Crystal  Space group  System  experiment  Theory  Remark  Result
trigonal InAl5P4As2  P3m1  -  -  DFT-PBEsol  -  lowest optical phonon at the zone centre (negative if imaginary) 38.11 cm⁻¹
hexagonal LaCuTe  P-6m2  -  -  HSE12  -  computed band gap 0.00 eV
Rb2CaMgF6  Fm-3m  -  -  DFT-PBEsol  -  Poisson's ratio (Hill average) 0.262; longitudinal speed of sound in a polycrystal 5.361 km/s; transverse speed of sound in a polycrystal 3.043 km/s; elastic Debye temperature 406.4 K
InGa3P4  P3m1  -  -  PET-OMat-S (machine-learned potential)  -  volume 22.2 Å³ per atom
rhombohedral NaAg2AlCl6  R3  -  -  PET-OMat-S (machine-learned potential)  -  elastic constant C44 7.89 GPa; Poisson's ratio (Hill average) 0.357; longitudinal speed of sound in a polycrystal 3.453 km/s; transverse speed of sound in a polycrystal 1.630 km/s; elastic Debye temperature 191.0 K
orthorhombic NiPdAg4  Pmmm  lattice parameters set to PtPdAg4 values  -  DFT-HSE06  -  density of states within about 0.2 eV of the Fermi level 0.285 states/eV per atom
orthorhombic TiRuIrPt  Pmmm  -  -  DFT-PBEsol  -  volume 14.1 Å³ per atom
β-BeO  -  +2.4% (001) biaxial strain  unstrained BeO (P42/mnm): volume = 6.97 Å³/atom (diffraction)  PET-OMat-S+D3(BJ) (machine-learned potential)  -  volume 7.5 Å³ per atom
K2Sb2STe2Se  P1  -  -  DFT-PBEsol  -  bulk modulus 14 GPa
tetragonal Ti2PtAu  P4/mmm  -  -  MACE-MPA-0 (machine-learned potential)  -  bulk modulus 166 GPa
hexagonal Hf4GeC2P  P-6m2  -  -  DFT-HSE06  doubtful: it includes the strain energy of another functional's geometry  formation energy -1.07 eV per atom
Ag8Te3Se  P1  -  -  DFT-PBEsol  -  volume 21.4 Å³ per atom